| compound | symmetry | system | experiment | theory | remark | calculated bandgap energy [eV] |
|---|---|---|---|---|---|---|
| ordered GaTa0.25Nb0.75O4 | C2 | [001] axis strained by -3.6%, remaining dimensions unchanged | - | evGW0@r²SCAN | - | 5.3 |
| Au2HgSiSeTe3 | P1 | in the Ag2HgSiSeTe3 lattice | - | HSE06 | - | 0.7 |
| ThZrTiO6 | Cm | -0.8% [100] uniaxial strain | - | HSE06 | - | 5.0 |
| MgPb2S2Se | I4mm | - | - | SCAN | - | 1.2 |
| B2 CoFe | Pm-3m | - | CoFe (phase not stated): band gap 0 eV (metallic, no gap) | PBEsol+DMFT | - | 0.0 |
| Cs2SrSnGeSe4 | Cm | - | - | PBEsol | - | 0.9 |
| C14H8O2 | P21/c | - | - | HSE12 | - | 3.8 |
| KFeSe3 | R-3m | - | - | HSE06 | - | 0.0 |
| ordered In0.6Al0.4P | R3m | - | In0.6Al0.4P (alloy, P63mc): band gap 2.23 eV (nanostructure, 300 K, photoluminescence) | HSE06 | - | 2.1 |
| NaAgCdSeS | P3m1 | [1-100] axis strained by +3%, remaining dimensions unchanged | - | LDA | - | 0.0 |
| Al6Si5 | R-3c | under 15 GPa | - | PBEsol+D3 | - | 0.3 |
| AlS | Cmcm | in the GaS lattice | - | DSH | - | 2.4 |
| ordered Cd0.5Hg0.5Se | P-4m2 | - | - | r²SCAN50 | - | 2.9 |
| Na2AgPd3Al4 | P-4m2 | - | - | revTPSS | - | 0.0 |
| Y2NiZn3 | Pmm2 | - | - | WC | - | 0.0 |
| CsYbO2 | R-3m | - | - | HSE06 | 4f levels left out | 3.9 |